DFT (r2SCAN) gives rhombohedral Ca7Mg5Te4O24 (space group R3) a magnetic moment of 0.0 μB per atom.
DFT (r2SCAN) gives orthorhombic Gd2Co3B6 (space group Cmmm) a magnetic moment of 0.0 μB per atom.
DFT (r2SCAN) gives orthorhombic RbBr2F (space group Pmc21) a magnetic moment of 0.0 μB per atom.
r2SCAN+D4 predicts that monoclinic MoO2Br2 (space group Cc) has a magnetic moment of 0.0 μB per atom.
r2SCAN+rVV10 predicts that monoclinic KLiP2O6 (space group P21/c) has a magnetic moment of 0.0 μB per atom.
r2SCAN+rVV10 predicts that tetragonal Zr4RhAs (space group I422) has a magnetic moment of 0.0 μB per atom.
DFT (r2SCAN) predicts that rhombohedral NaLiTa2N4 (space group R-3m) has a magnetic moment of 0.0 μB per atom.
DFT (r2SCAN) predicts that monoclinic FeNiSb4 (space group P2/m) has a magnetic moment of 0.0 μB per atom.
DFT (r2SCAN) predicts that NiAs-type FeN has a magnetic moment of 0.0 μB per atom.
r2SCAN+rVV10 gives orthorhombic MoSe2 (space group Pnnm) a magnetic moment of 0.0 μB per atom.
r2SCAN+rVV10 gives monoclinic Ti2WS8 (space group P21/m) a magnetic moment of 0.0 μB per atom.
r2SCAN+rVV10 predicts that orthorhombic BaPdPbBi (space group Cmcm) has a magnetic moment of 0.0 μB per atom.
DFT (r2SCAN) predicts that ZrOTe (space group P4/nmm) has a magnetic moment of 0.0 μB per atom.
r2SCAN+rVV10 predicts that MgAlSbTe (space group R3m) has a magnetic moment of 0.0 μB per atom.
DFT (PBE) predicts that L21 Fe2CrSi has a magnetic moment of 0.0 μB per atom. In the lab, it shows a saturation moment per atom of 0.5125 μB (polycrystal, 5 K, saturation magnetisation).
DFT (r2SCAN) gives CuTaCl6 (space group R3) a magnetic moment of 0.0 μB per atom.
DFT (PBEsol) gives hexagonal ZrCo3B2 (space group P6/mmm) a magnetic moment of 0.0 μB per atom.
DFT (r2SCAN) gives RbAu2 (space group Fd-3m) a magnetic moment of 0.0 μB per atom.
DFT (r2SCAN) gives monoclinic BaCaNb4O8 (space group P21/m) a magnetic moment of 0.0 μB per atom.
DFT (r2SCAN) predicts that ScRh3H5 (space group P-42m) has a magnetic moment of 0.0 μB per atom.
DFT (r2SCAN) gives ScMgRh4Tl2 (space group P4/mmm) a magnetic moment of 0.0 μB per atom.
DFT (r2SCAN) predicts that tetragonal NaTcO4 (space group P4/nbm) has a magnetic moment of 0.0 μB per atom.
DFT (PBE) predicts that Lu2IrH3I2 (space group P3m1) has a magnetic moment of 0.0 μB per atom.
r2SCAN+rVV10 predicts that hexagonal NaNbS2 (space group P63/mmc) has a magnetic moment of 0.0 μB per atom.
DFT (r2SCAN) gives hexagonal ordered MnSe0.5S0.5 (space group P-6m2) a magnetic moment of 0.0 μB per atom.
DFT (PBEsol) predicts that B33 ZrPd has a magnetic moment of 0.0 μB per atom.
r2SCAN+rVV10 predicts that trigonal Sr5Au4Te3 (space group P-3m1) has a magnetic moment of 0.0 μB per atom.
DFT (r2SCAN) gives trigonal Ba2H2S (space group P-3m1) a magnetic moment of 0.0 μB per atom.
DFT (r2SCAN) predicts that rhombohedral TlPb6S7 (space group R-3) has a magnetic moment of 0.0 μB per atom.
DFT (r2SCAN) gives monoclinic Ca2HoTaO6 (space group P21/c) (remark: 4f moments left out) a magnetic moment of 0.0 μB per atom.
optB86b-vdW gives InOOH-type ScO(OH) a magnetic moment of 0.0 μB per atom.
r2SCAN+rVV10 gives Li2Ti3CuBi3 (space group P63/mcm) a magnetic moment of 0.0 μB per atom.